CoPd (R-3m), under 1.5 GPa pressure; DFT-PBEsol; mean density of states in a window of roughly ±0.2 eV centred on E_F: 1.085 states/eV per atom; mean Fermi velocity ⟨v_F⟩: 3.573 10⁵ m/s; spin polarization near the Fermi level: -73.80 %; largest local spin magnetic moment μ_spin: 1.877 Bohr magnetons; vs lab value: CoPd (alloy, Fm-3m) at ambient pressure: ordered moment = 2 μB (for Co, neutron diffuse scattering)
CdTe (P63/mmc); RPBE+D3; mean density of states in a window of roughly ±0.2 eV centred on E_F: 0.177 states/eV per atom; mean Fermi velocity ⟨v_F⟩: 4.633 10⁵ m/s
Nb2Se2STe, atomically thin sheet, uniaxial ΔL/L_0 = +2% along the in-plane direction orthogonal to a shortest lattice vector; DFT-PBE; mean density of states in a window of roughly ±0.2 eV centred on E_F: 0.865 states/eV per atom; E(ε) − E(0): 3.517 meV per atom; uniaxial stress (tension positive): 1.560 N/m
Zn3Sb2 (Pn-3m); optB88-vdW (remark: doubtful); mean density of states in a window of roughly ±0.2 eV centred on E_F: 0.216 states/eV per atom
Co2ZrSi2 (I4/mmm); DFT-r2SCAN; mean density of states in a window of roughly ±0.2 eV centred on E_F: 0.437 states/eV per atom
Pb2BiTaO6 (P4/mmm); DFT-PBE; mean density of states in a window of roughly ±0.2 eV centred on E_F: 0.194 states/eV per atom
NbCo2Ga (P4/mmm); RPBE; mean density of states in a window of roughly ±0.2 eV centred on E_F: 0.740 states/eV per atom; mean Fermi velocity ⟨v_F⟩: 3.791 10⁵ m/s
TiSnS3Te (P3m1), (0001)-plane biaxial strain: +1%, cell clamped out of plane; PBE+D3(BJ) (remark: doubtful); mean density of states in a window of roughly ±0.2 eV centred on E_F: 0.178 states/eV per atom